compound, space group, system, measured, functional, ionization potential (IP) [eV]
diaspore (HAlO₂), "Pnma, no. 62", "(010)-oriented surface, film thickness 4.3 Å", -, HSE06@PBE, 9.9
zircon-type LuPO₄(110), "I4₁/amd, no. 141", film thickness 7.2 Å, -, HSE06@PBE, 8.8
Ca2NI, R-3m, "(11-20) surface, 3.8 Å film", -, DFT-LDA, 3.5
3R-WS2, R3m, "sheet, 1 layer", "WS2 (R3m): ionisation energy 5.74 eV (film, 1 layer)", GGA-PBE, 5.7